{"compound": "orthorhombic LuLaSe2F2", "space_group": "Amm2", "method": "DFT-HSE06", "calculated bandgap energy [eV]": 3.42}
{"compound": "orthorhombic intermetallic Ti3Zn2Cd", "space_group": "Cmmm", "system": "at the lattice parameters of Ti3Zn2Ga", "method": "DFT-r2SCAN", "calculated bandgap energy [eV]": 0.00}
{"compound": "rhombohedral zirconium nitride (Zr3N2)", "space_group": "R-3m", "system": "under uniaxial strain of +2.4% in the [1-100] direction", "method": "HSEsol", "calculated bandgap energy [eV]": 0.00}
{"compound": "LaCoSn5", "space_group": "P4/mmm", "method": "PBEsol+SOC", "calculated bandgap energy [eV]": 0.00}
{"compound": "perovskite InBiO3", "space_group": "Pna21", "system": "(001) plane strained biaxially by -1.2%", "method": "DFT-HSE06", "calculated bandgap energy [eV]": 4.14}
{"compound": "tetragonal intermetallic Ta5Pd2", "space_group": "I4/mmm", "system": "(001) plane strained biaxially by +0.8%", "method": "DFT-HSE06", "calculated bandgap energy [eV]": 0.00}
{"compound": "orthorhombic SnAu2Ba2SbGe4", "space_group": "Amm2", "method": "HSE03+SOC", "calculated bandgap energy [eV]": 0.00}
{"compound": "trigonal molybdenum tin sulfide (Mo2SnS6)", "space_group": "P-3m1", "method": "DFT-HSE06", "calculated bandgap energy [eV]": 0.00}
{"compound": "monoclinic SnAl2GeSe3S", "space_group": "Cm", "method": "DFT-HSE06", "calculated bandgap energy [eV]": 0.00}
{"compound": "trigonal cadmium mercury zinc telluride (Cd3HgZn2Te6)", "space_group": "P3m1", "system": "at a pressure of 1.5 GPa", "method": "DFT-PBEsol", "calculated bandgap energy [eV]": 0.33}
{"compound": "trigonal intermetallic Mn2CoPt9", "space_group": "P-3m1", "method": "DFT-HSE06", "remark": "not the ground state", "calculated bandgap energy [eV]": 0.00}
{"compound": "tetragonal intermetallic InSn", "space_group": "P4/mmm", "method": "DFT-PBEsol", "calculated bandgap energy [eV]": 0.00, "experiment": "InSn (phase not stated): band gap 0 eV (a metal, no gap)"}
{"compound": "orthorhombic magnesium lead sulfide (MgPb4S5)", "space_group": "Immm", "method": "TASK", "calculated bandgap energy [eV]": 1.39}
{"compound": "LiFeF6", "space_group": "R-3", "system": "on the lattice of LiOsF6", "method": "DFT-r2SCAN", "calculated bandgap energy [eV]": 2.30}
{"compound": "Rb2PdTeSe", "space_group": "Imm2", "method": "r2SCAN0", "calculated bandgap energy [eV]": 2.22}
{"compound": "monoclinic HfMg2S3O", "space_group": "Cm", "method": "r2SCAN+D3(BJ)", "calculated bandgap energy [eV]": 2.73}
{"compound": "monoclinic Ga4As3P", "space_group": "Cm", "method": "DFT-HSE06", "calculated bandgap energy [eV]": 1.57, "experiment": "Ga4As3P (alloy, F-43m): band gap 1.72 eV (film, photoluminescence)"}
{"compound": "monoclinic cesium barium cadmium selenide (Cs2BaCd2Se4)", "space_group": "C2/m", "system": "uniaxial ε_[100] = +3.6%, ε_⊥ = 0", "method": "DD-RSH-CAM", "calculated bandgap energy [eV]": 3.10}
{"compound": "tetragonal intermetallic CuInSn", "space_group": "P4/nmm", "method": "BEEF-vdW", "calculated bandgap energy [eV]": 0.00}
{"compound": "tetragonal yttrium manganese iron silicide (YMnFeSi2)", "space_group": "I-4m2", "method": "DFT-PBEsol", "calculated bandgap energy [eV]": 0.00}
{"compound": "MgZn2WN4", "space_group": "I-42m", "method": "GLLB-SC", "calculated bandgap energy [eV]": 3.63}
{"compound": "tetragonal magnesium cadmium mercury sulfide (MgCd2HgS4)", "space_group": "I-42m", "system": "(001) plane strained biaxially by -1%", "method": "PBEsol+D3(BJ)", "calculated bandgap energy [eV]": 1.06}
{"compound": "monoclinic lanthanum indium bismuth telluride (LaIn2BiTe4)", "space_group": "P2/m", "system": "(001) in-plane biaxial strain of +3.6%, no out-of-plane cell relaxation", "method": "DFT-HSE06", "remark": "doubtful: the gap is so narrow that the bands may be crossed or inverted", "calculated bandgap energy [eV]": 0.07}
{"compound": "monoclinic TlCaSbBr2Cl4", "space_group": "C2", "system": "under uniaxial strain of -3% in the [001] direction", "method": "DD-r2SCANH", "calculated bandgap energy [eV]": 4.67}